ordered MgTe$_{0.75}$Se$_{0.25}$ (space group Amm2) by DFT (LDA) (remark: doubtful: it includes the strain energy of another functional's geometry) -> energy of formation -0.88 eV per atom
2H-aluminum nitride, uniaxial strain ε = -0.5% along [0001] by DFT-r2SCAN -> lattice constant a 3.110 Å, lattice constant c 4.954 Å, density 3.281 g/cm³, mean distance to the nearest neighbour 1.887 Å, shortest distance from N to its first shell of neighbours 1.887 Å, longest distance from N to its first shell of neighbours 1.896 Å [lab value: unstrained AlN (P63mc): a = 3.111, c = 4.98 Å; unstrained AlN (point group 6mm, P63mc): density = 3.26 g/cm³]
BaSrSnGe (space group Amm2) by DFT-PBEsol -> energy of formation -0.69 eV per atom
Y4NO3 (space group Pm-3m) by DFT-r2SCAN -> resistivity at 300 K 23.8 μΩ cm
Nb$_{2}$CrMn (space group Fm$\bar{3}$m), same cell size and shape as Nb$_{2}$CrRu by vdW-DF-C09 -> net moment 0.00 μB per atom
CdZn$_{3}$Se$_{3}$Te (space group R3m) by DFT (LDA) -> bulk modulus 62 GPa
BaBi$_{2}$O$_{6}$ (space group P$\bar{3}$1m) by evGW@r²SCAN -> calculated band gap 3.80 eV [lab value: optical gap = 1.93 eV (diffuse reflectance)]
Ti$_{3}$Mg$_{2}$ (space group R$\bar{3}$m), (0001)-plane biaxial strain: -0.8% by EAM (force field) -> volume 19.2 Å³ per atom
YIn3GaN5 (space group R3m), on the lattice of ScIn3GaN5 by SOGGA -> calculated smallest direct gap 0.445 eV
Pb$_{3}$P$_{4}$ (space group P$\bar{4}$3m) by DFT-PBEsol (remark: without LO-TO splitting) -> top optical phonon 262 cm⁻¹
TaNi (space group P4/mmm) by PET-OMat-S (machine-learned potential) -> volume 14.3 Å³ per atom
rock-salt BaO (space group Fm-3m), at 2 GPa by DFT-PBEsol (remark: without LO-TO splitting) -> top optical phonon 94 cm⁻¹ [lab value: BaO (Fm-3m) at ambient pressure: highest zone-centre phonon = 146 cm⁻¹ (infrared TO mode)]
CsRb3S2 (space group P-4m2) by Hartree-Fock -> volume 45.7 Å³ per atom
NiPtO$_{3}$ (space group R$\bar{3}$) by vdW-DF2 (remark: doubtful) -> hole mass (harmonic mean over directions) 2.919 m_e
CaPt$_{6}$B$_{2}$ (space group P6/mmm) by DFT-PBEsol -> resistivity from phonons at 300 K (in the basal plane) 8.081 μΩ cm, resistivity from phonons at 300 K (along c) 6.871 μΩ cm, electron-phonon coupling constant λ 0.200, electrons' mean free path at 300 K 18.62 nm
In$_{7}$PSb$_{6}$ (space group I$\bar{4}$m2) by DFT-HSE06 -> calculated smallest direct gap 0.292 eV
LaO2 (space group C2/m) by DFT-HSE06 -> calculated smallest direct gap 5.397 eV
LiO (space group P-6m2), +1.5% shear strain between [0001] and [11-20] by DFT-HSE06 -> mean distance to the nearest neighbour 1.773 Å, shortest distance from Li to its first shell of neighbours 1.938 Å, longest distance from Li to its first shell of neighbours 2.184 Å
In$_{4}$Al$_{3}$As$_{2}$Sb$_{5}$ (space group R3m), uniaxial strain ε = +1% along [0001] by HISS -> calculated smallest direct gap 0.438 eV, energy relative to the unstrained cell 0.967 meV/atom, uniaxial stress, positive in tension 1.025 GPa
L12 TaCo3 (space group Pm-3m) by DFT (LDA) -> density of states within about 0.2 eV of the Fermi level 0.988 states/eV per atom, mean Fermi velocity 2.593 10⁵ m/s
Y$_{3}$RuZn$_{2}$ (space group P4/mmm) by SevenNet-0 (machine-learned potential) -> lowest optical phonon at the zone centre (negative if imaginary) 60.73 cm⁻¹
SiCl$_{3}$ (space group R$\bar{3}$), at 2 GPa by DFT (LDA) -> calculated band gap 4.34 eV
In$_{2}$GaN$_{3}$ (space group Cmc2$_{1}$) by DFT-PBEsol -> volume 14.0 Å³ per atom
TiGe$_{3}$O$_{8}$ (space group C222) by DFT-PBEsol -> highest zone-centre vibration of the computed cell 808.8 cm⁻¹, energy of mixing from TiO2 and GeO2 in the I41/amd structure 13.09 meV/atom